When ordered LaI$_{1.5}$Cl$_{1.5}$ (P$\bar{6}$, hexagonal) is calculated with HSE06 with spin-orbit coupling, the HSE06 VBM valley splitting is 0.000 meV.
We ran an optimally tuned hybrid (PBE-based, with a spin-orbit correction) on Li2GeI4 (Fmm2) and found that its calculated band gap indirectness (E$_{dir}$ − E$_g$) from the optimally tuned hybrid is 0.02 eV.
When PdIn2Te3 (R-3m) is calculated with DFT-r2SCAN, the cell volume per atom is 27.2 A^3/atom.
When LaPbO$_2$Cl (Cmcm, orthorhombic) is calculated with DFT-r2SCAN, the cell volume per atom is 20.2 A^3/atom.
We ran r2SCAN+rVV10 on InAg$_2$S$_2$Cl (Cmc2$_1$, orthorhombic) and found that its net magnetic moment μ is 0.00 μB/atom.
When B$_2$SO$_6$ (Fdd2, orthorhombic) is calculated with r2SCAN+rVV10, the E$_{form}$ is -1.94 eV atom⁻¹.
When ThZnPN (P4/nmm) is calculated with DFT-HSE06, the calculated band-gap energy is 1.10 eV.
We ran r2SCAN+rVV10 on ordered NaI$_{0.75}$Br$_{0.25}$ (Pm$\bar{3}$m, cubic) and found that its theoretical density is 3.68 g/cc, its ΔE vs. competing phases is 17 meV atom⁻¹ and its energy of cohesion is 2.83 eV atom⁻¹.
When WZnCa$_2$N$_4$ (P2$_1$/m, monoclinic) is calculated with DFT-r2SCAN, the theoretical density is 5.93 g/cc and the energy of cohesion is 5.11 eV atom⁻¹.
We ran r2SCAN+U on CoKO$_2$ (P4/nmm, tetragonal) and found that its calculated band-gap energy is 1.87 eV.
We ran r2SCAN+rVV10 on LiYPdSn (F-43m) and found that its maximum eigenvalue of the hole effective-mass tensor is 0.26 m0, its energy separation to the next band at the valence band maximum is 0.95 eV, its smallest splitting between the lowest and next conduction bands near the conduction band minimum is 1.91 eV, its closest approach in energy of the top valence band to the next lower band around the VBM is 0.33 eV and its electron Fermi surface complexity factor is 15.7.
When Ba$_2$SeCl$_2$ (I4/mmm, tetragonal) is calculated with r2SCAN+rVV10, the static k value is 18.8.
We ran r2SCAN, for one domain at 0 K on Ta$_2$LaNaO$_7$ (I$\bar{4}$m2, tetragonal) and found that its absolute c-axis piezoelectric strain coefficient d$_{33}$ is 0.0 pC/N.
We ran r2SCAN+rVV10 on Bi$_5$Na$_2$ (P4/mbm, tetragonal) and found that its net magnetic moment μ is 0.00 μB/atom.
When YB$_2$C (P4$_2$/mbc, tetragonal) is calculated with r2SCAN+rVV10, the theoretical density is 4.74 g/cc, the ΔE vs. competing phases is -12 meV atom⁻¹, the energy of cohesion is 6.80 eV atom⁻¹ and the electronic DOS g(E$_F$) is 0.12 per eV per atom.
We ran DFT-r2SCAN on L12 titanium trialuminide (Pm$\bar{3}$m, cubic) and found that its r2SCAN electron-phonon resistivity at 300 K in the lowest-resistivity direction is 10.83 μΩ·cm and its electronic thermal conductivity at 300 K is 68 W/m-K.
When Ba3Au (Immm) is calculated with DFT-PBEsol, the net magnetic moment μ is 0.00 μB/atom.
We ran r2SCAN+rVV10 on Ti$_2$O$_3$F$_2$·4H$_2$O (C2/m, monoclinic) and found that its net magnetic moment μ is 0.00 μB/atom.
We ran DFT-r2SCAN on MgPbF$_6$ (R$\bar{3}$, rhombohedral) and found that its E$_{form}$ is -2.76 eV atom⁻¹.
We ran DFT-HSE06 on chalcopyrite In$_{0.5}$Al$_{0.5}$As (I$\bar{4}$2d, tetragonal) and found that its calculated band-gap energy is 1.64 eV.
We ran DFT-r2SCAN on YCaSe$_2$ (R$\bar{3}$m, rhombohedral) and found that its cell volume per atom is 24.7 A^3/atom.
We ran r2SCAN+rVV10 on TlRbSb$_2$Te$_4$ (R$\bar{3}$m, rhombohedral) and found that its theoretical density is 6.18 g/cc, its ΔE vs. competing phases is 1 meV atom⁻¹ and its energy of cohesion is 2.77 eV atom⁻¹.
We ran DFT-HSE06 on YCd2GaS4 (P-3m1) and found that its net magnetic moment μ is 0.00 μB/atom.
We ran r2SCAN+rVV10 on La2OSeF2 (R-3m) and found that its theoretical density is 6.21 g/cc, its ΔE vs. competing phases is 12 meV atom⁻¹ and its energy of cohesion is 6.43 eV atom⁻¹.
Measurements on K2Mg2(SO4)3 (P213) find a volume of 12.84 Å³/atom (diffraction). We ran DFT-r2SCAN on langbeinite sulfate of potash magnesia and found that its cell volume per atom is 12.9 A^3/atom.
When Ir$_3$Rh$_2$Sr$_2$B$_4$ (F222, orthorhombic) is calculated with linear response in r2SCAN, the EPC constant λ is 0.78.
When Nb$_3$Ag$_2$TeS$_6$ (Amm2, orthorhombic) is calculated with DFT-r2SCAN, the net magnetic moment μ is 0.00 μB/atom.
We ran DFT-r2SCAN on Hg$_2$Mg (I4/mmm, tetragonal) and found that its hyperbolic window width ΔE is 0.00 eV, its C* is 2, its perceptual lightness L* is 90, its a* (+ red, − green) is 0.00, its CIELAB b* is -2 and its smallest principal value of ħω_p is 5.84 eV.
When BaSr3As2 (P-3m1) is calculated with r2SCAN, with faces that a learned potential relaxed and DFT didn't, the 5 nm particle formation energy from slabs optimized with a machine learning potential rather than DFT is -0.899 eV atom⁻¹.
We ran r2SCAN, of the electrons alone, at long wavelengths on AlBe$_2$F$_7$ (R$\bar{3}$, rhombohedral) and found that its birefringence Δn is 0.006 and its optical refractive index is 1.319.
We ran DFT-r2SCAN on OsTcNb$_2$ (Fm$\bar{3}$m, cubic) and found that its cell volume per atom is 16.0 A^3/atom.
We ran r2SCAN, averaged at 300 K on TlFeO2 (I-42d) and found that its mean hole effective mass m$_h$* is 2.01 m0.